How well do first-principles methods describe edgarbaileyite (Hg6Si2O7)?

### Density
| source | value | notes |
|---|---|---|
| measured | 9.11 g/cm³ | edgarbaileyite, calculated from cell data, X-ray cell |
| measured | 9.4 g/cm³ | edgarbaileyite, directly measured |
| DFT-r2SCAN | 8.9 g/cm³ | calculated |
| DFT-PBEsol | 9.012 g/cm³ | calculated |
| PBE+D3(BJ) | 8.806 g/cm³ | calculated |
| DFT-PBE | 8.31 g/cm³ | calculated |
| r2SCAN+rVV10 | 9.17 g/cm³ | calculated |

### Volume
| source | value | notes |
|---|---|---|
| measured | 16.74 Å³/atom | diffraction |
| r2SCAN+rVV10 | 16.55 Å³/atom | calculated |
| PBE+D3(BJ) | 17.24 Å³/atom | calculated |
| DFT-r2SCAN | 17.06 Å³/atom | calculated |
| PET-MAD-S 1.6+D3(BJ) (machine-learned potential) | 16.57 Å³/atom | calculated |
| CHGNet 0.3.0 (machine-learned potential) | 18.73 Å³/atom | calculated |
| DFT-PBE | 18.28 Å³/atom | calculated |
| MACE-MPA-0 (machine-learned potential) | 18.33 Å³/atom | calculated |
| DFT-PBEsol | 16.85 Å³/atom | calculated |